G0W0 from HSE06 predicts that β-germanium disulfide (after r2SCAN+rVV10 structural relaxation) has a calculated Eg of 4.35 eV. When GeS2 (phase not stated) is measured, the band gap is 3.4 eV.

r2SCAN+rVV10 predicts that sodium triborate in P2_1/c has a calculated Eg of 5.89 eV.

PBE0 gives gamma-Si3N4 in Fd-3m (on the r2SCAN structure) a calculated Eg of 5.50 eV. Measurements on it find a band gap of 5.05 eV.

DFT-HSE06 gives rock-salt NaBr in Fm-3m (on the r2SCAN+rVV10 structure) a calculated Eg of 5.48 eV. When it is measured, the band gap is 7.5 eV (rock-salt, approximate).

HSE06 with spin-orbit coupling gives mercuric chloride in Pnma (after r2SCAN+rVV10 structural relaxation) a calculated Eg of 4.12 eV. Measurements on HgCl2 (Pnma) find an optical gap of 4.45 eV (300 K, optical absorption edge).

vdW-DF3-opt2 gives Ga4SnSe7 in Pc a calculated Eg of 1.59 eV. In the lab, it shows a band gap of 2.55 eV (monoclinic, single crystal).

r2SCANh predicts that europium(III) fluoride in Pnma has a calculated Eg of 3.17 eV.

PBE0 predicts that Dy-211 (CuDy2BaO5) (remark: 4f levels left out) has a calculated Eg of 4.55 eV.

rVV10 predicts that antimony trifluoride in Ama2 has a calculated Eg of 4.43 eV. Measurements on it find an optical gap of 4.3 eV (UV-vis-NIR absorption edge).

BLYP gives KInTe2O6 in Pnma a calculated Eg of 2.84 eV.

DD-RSH-CAM with spin-orbit coupling gives tin selenohypodiphosphate in P2_1/c (after r2SCAN+rVV10 structural relaxation) a calculated Eg of 1.70 eV. Measurements on it find a band gap of 1.73 eV (single crystal).

DFT-r2SCAN gives Cu2ZnSiS4 in Pmn21 a calculated Eg of 1.76 eV. When it is measured, the band gap is 3.04 eV (orthorhombic, wurtzite-derived).